PBE predicts that Te2SO9 (Cmmm) (at 8 GPa) has a calculated band gap of 0.0 eV. PBE predicts that ZnGeO3 ilmenite (at 1.5 GPa) has a calculated band gap of 2.5 eV. PBE predicts that Sr3NbRu2O9 (Cmmm) (-2% biaxial strain in the (001) plane) has a calculated band gap of 0.0 eV. PBEsol gives rhombohedral PbSi6C7 (R3m) (-1.5% biaxial strain in the (0001) plane) a calculated band gap of 0.0 eV. When Na3Sb (hexagonal, P63/mmc) is measured, the band gap is 1.1 eV (n-type photocathode). HSE06@PBE gives hexagonal Na3Sb (P63/mmc) (+2% uniaxial strain along [1-100]) a calculated band gap of 1.0 eV. rSCAN predicts that hexagonal La2AgCuSi2 (lanthanum silver copper silicide) (P-6m2) has a calculated band gap of 0.0 eV. HSE03 gives orthorhombic ordered W0.5Mo0.5O3 (Amm2) a calculated band gap of 0.9 eV. r2SCAN gives LaLuAl2O6 (Imm2) a calculated band gap of 5.0 eV. r2SCAN predicts that trigonal SnCSi2Se8 (P3m1) has a calculated band gap of 0.0 eV. r2SCAN gives Cs2Ba2Cl5Br (Cmmm) (on the lattice of Cs2Pb2Cl5Br) a calculated band gap of 5.2 eV. PBE+D3(BJ)+SOC gives trigonal MgBr2 (magnesium bromide) (P-3m1) (on the lattice of MgCl2) a calculated band gap of 4.6 eV. LDA predicts that trigonal WNbS2Se2 (P3m1) has a calculated band gap of 0.0 eV. HSE06 gives monoclinic ordered BiSbSe1.5Te1.5 (Cm) (+3.38% shear strain between [001] and [010]) (remark: doubtful: the step to a band edge, which was taken from another method's bands, may not hold here) a calculated band gap of 0.0 eV. Experimentally, LaNbO4 (monoclinic fergusonite, C2/c) has a band gap of 4.35 eV (powder, UV-vis diffuse reflectance). PBE0 predicts that tetragonal LaNbO4 (lanthanum niobium oxide) (P-4m2) has a calculated band gap of 3.5 eV. In experiments on ZnSnO3 (phase not stated), the band gap is 3.5 eV (1e+20 carriers per cm³). RPBE gives rhombohedral ZnSnO3 (zinc tin oxide) (R32) a calculated band gap of 1.1 eV. PBE0@PBE gives Cd3S2Se (P3m1) (-1.5% biaxial strain in the (0001) plane) a calculated band gap of 2.1 eV. Measurements on unstrained SiO2 (quartz, P3121) find a band gap of 9.0 eV (approximate). LAK gives alpha-quartz SiO2 (P3221) (+1% biaxial strain in the (0001) plane, other dimensions held) a calculated band gap of 6.5 eV. PBE predicts that orthorhombic Na2FBr (Pmmn) (-2.4% biaxial strain in the (100) plane) has a calculated band gap of 3.5 eV. In the lab, MgSiN2 (Pna21) shows a band gap of 5.6 eV (wurtzite-type superstructure, orthorhombic, powder, X-ray absorption and emission spectroscopy). HSE06@PBE gives orthorhombic MgSiN2 (Pna2_1) a calculated band gap of 5.3 eV. PBE gives cubic In4AsN3 (P-43m) (-0.75% uniaxial strain along [001]) a calculated band gap of 0.0 eV. TPSS gives α-MoSi2 (I4/mmm) (+2.4% uniaxial strain along [001]) a calculated band gap of 0.0 eV. PBE predicts that monoclinic ordered Ge0.75Sn0.25Se0.875Te0.125 (Pm) has a calculated band gap of 0.3 eV. HSE06 gives tetragonal ordered Mg0.8Cd0.2S (I-4m2) a calculated band gap of 3.8 eV. HSE06@PBE predicts that rhombohedral ordered In1.5Al0.5O3 (R3) (+2% biaxial strain in the (10-10) plane) has a calculated band gap of 3.3 eV. HSE06@PBE predicts that Hf2ZrSe6 (P-3m1) (+1.6% biaxial strain in the (0001) plane) has a calculated band gap of 1.0 eV. Experimentally, unstrained LaAlO3 (perovskite, R-3c) has a band gap of 5.6 eV. PBE predicts that rhombohedral LaAlO3 (on the lattice of DyAlO3) has a calculated band gap of 3.9 eV. As measured, unstrained Li3N (hexagonal alpha-Li3N, P6/mmm) has a band gap of 2.18 eV (single crystal, optical measurement). GW (G0W0@PBE) predicts that hexagonal Li3N (lithium nitride) (P6/mmm) (-1% biaxial strain in the (0001) plane) has a calculated band gap of 1.8 eV. In experiments on InS (Pnnm), the band gap is 1.9 eV (orthorhombic). B3LYP gives orthorhombic InS (indium sulfide) (Pnnm) (remark: doubtful: the result may owe much to the strain of another method's geometry) a calculated band gap of 2.6 eV. LAK predicts that monoclinic InAl2As2Sb (Cm) (on the lattice of GaAl2As2Sb) has a calculated band gap of 1.7 eV. LDA predicts that tetragonal ordered Sn0.5Ge0.25Si0.25 (P-4m2) (at 4.5 GPa) has a calculated band gap of 0.3 eV. HSE06@PBE gives trigonal Cd2ZnS2Se (P3m1) (+1.2% uniaxial strain along [11-20]) a calculated band gap of 1.9 eV. HSE06@PBE gives trigonal ordered InTe0.5Se0.25S0.25 (P3m1) a calculated band gap of 0.5 eV.